Sn3Au3ZrCa2 [Imm2, orthorhombic] was studied in r²SCAN, where its average volume per atom equals 24.6 Å^3/atom.
Within r2SCAN+U, VRuF8 [P-1, triclinic] is found to have an average volume per atom of 12.8 Å^3/atom.
zinc-blende lithium iodide [F-43m, cubic] was studied in r2SCAN+rVV10, where its formation energy per atom equals -1.36 eV/atom. Measurements on LiI (cubic, Fm-3m) find a formation enthalpy of -270.3 kJ/mol (298 K).
Within HSE, Mo2SeS3 [P21/m] is found to have a calculated energy gap of 1.37 eV. In experiments on Mo2SeS3 (alloy, P63/mmc), the optical gap is 1.79 eV (1 layer, photoluminescence).
ordered Mg0.5Zn0.5TiO3 [R-3, rhombohedral] was studied in r²SCAN, where its crystallographic density Dx equals 4.55 g cm⁻³, its decomposition energy ΔEd (compound minus competing phases) equals 5 meV atom⁻¹ and its cohesive energy equals 5.91 eV/atom.
TiCuCl6 [P2, monoclinic] was studied in r2SCAN+U+rVV10, where its largest atomic magnetic moment equals 0.52 Bohr magnetons, its Js equals 0.00 T and its energy gain of the FM state over the most stable alternative spin configuration equals -11 meV per magnetic atom.
SnP2Se6 [P-31c, trigonal] (start: r²SCAN) was studied in GW (G0W0@r2SCAN), where its calculated energy gap equals 1.25 eV.
Within GGA-PBEsol, zircon-type yttrium chromate(V) is found to have a crystallographic density Dx of 4.37 g cm⁻³ and a density of states at the Fermi level of 0.77 per eV per atom.
Within GGA-PBE, erbium orthovanadate (ErVO4) [I41/a, tetragonal] is found to have a crystallographic density Dx of 6.62 g cm⁻³ and a decomposition energy ΔEd (compound minus competing phases) of 47 meV atom⁻¹.
Y4InN5 [R-3m] was studied in r²SCAN, where its average volume per atom equals 14.2 Å^3/atom.
Rb2Pd3Se4 [Fddd] was studied in r2SCAN+rVV10, where its formation energy per atom equals -0.81 eV/atom.
Within r2SCAN+rVV10, FeCuK2Cl6 [C2/m, monoclinic] is found to have a net spin moment of 0.00 μB per atom.